Relaxed structures from a DFT study of SnO2 (P42/mnm) with Se on 3.12% of the O sites (1.7×10²¹ cm⁻³); periodic array of neutral dopants, at the undoped r2SCAN lattice

They can include metastable forms, forms that only their symmetry keeps from distorting, and reference structures, such as a clean host or a free molecule. Many lattices were held, and may come from another functional.

A doped cell (31 O, 1 Se and 16 Sn atoms), relaxed in r2SCAN on the undoped crystal's lattice:
48
Lattice="4.7593 4.7593 6.4018 -4.7593 4.7593 -6.4018 -4.7593 -4.7593 6.4018" pbc="T T T"
O -3.824 3.803 -4.784
O -6.135 3.262 -3.295
Sn -6.983 2.493 -1.687
Sn -2.383 2.38 -1.599
O -3.814 3.869 -1.63
Sn -2.454 7.064 -1.612
O -3.342 1.494 0
O -6.089 3.294 0
O -1.509 3.371 0
Sn -4.73 4.753 0
O -1.54 7.885 0
Sn -0.144 9.209 0
O -3.818 -0.923 1.599
O -1.089 0.771 1.616
O -5.677 0.911 1.6
Sn -2.383 2.38 1.599
O -3.814 3.869 1.63
O -0.974 5.646 1.599
Sn -2.454 7.064 1.612
Sn -6.983 2.493 1.687
O 1.087 4.053 1.651
O -6.148 -1.491 3.216
Sn -4.745 0.026 3.198
Sn 0.011 0.026 3.174
O -3.347 1.529 3.186
O 1.428 1.493 3.178
O -1.389 3.269 3.186
Sn 0.015 4.785 3.204
O 1.412 6.289 3.215
O -6.135 3.262 3.295
O -3.672 -0.707 4.751
O -5.733 0.887 4.802
O -0.945 0.888 4.792
Sn -2.358 2.368 4.787
O -3.824 3.803 4.784
O 0.942 3.837 4.802
O -0.918 5.671 4.801
Se -3.825 -2.944 6.402
Sn -4.732 0.024 6.402
O -3.348 1.544 6.402
O 1.378 1.46 6.402
O -1.431 3.292 6.402
Sn 0.018 4.749 6.402
O -0.945 0.888 8.012
Sn -2.358 2.368 8.016
Sn 0.011 0.026 9.63
O 1.428 1.493 9.626
O -1.089 0.771 11.187

A doped cell (Sn16SeO31), relaxed in r2SCAN on the undoped crystal's lattice:
{"group": "Fmm2", "cell": {"a": 12.804, "b": 13.461, "c": 13.461}, "sites": [["O", "4a", 0, 0, 0.1697], ["O", "4a", 0, 0, 0.352], ["O", "4a", 0, 0, 0.6454], ["O", "8b", 0.25, 0.25, 0.0952], ["O", "8b", 0.25, 0.25, 0.4011], ["O", "8c", 0, 0.2492, 0.9017], ["O", "8c", 0, 0.2494, 0.5958], ["O", "8d", 0.2399, 0, 0.1498], ["O", "8d", 0.2474, 0, 0.8459], ["O", "16e", 0.1243, 0.1525, 0.2524], ["O", "16e", 0.1254, 0.0984, 0.0105], ["O", "16e", 0.127, 0.0965, 0.4995], ["O", "16e", 0.1276, 0.1542, 0.7396], ["Se", "4a", 0, 0, 0.8537], ["Sn", "4a", 0, 0, 0.0281], ["Sn", "4a", 0, 0, 0.4987], ["Sn", "8b", 0.25, 0.25, 0.2476], ["Sn", "8c", 0, 0.2488, 0.7486], ["Sn", "8d", 0.1258, 0, 0.2596], ["Sn", "8d", 0.1338, 0, 0.7317], ["Sn", "8d", 0.247, 0, 0.997], ["Sn", "16e", 0.1254, 0.2496, 0.4994]]}
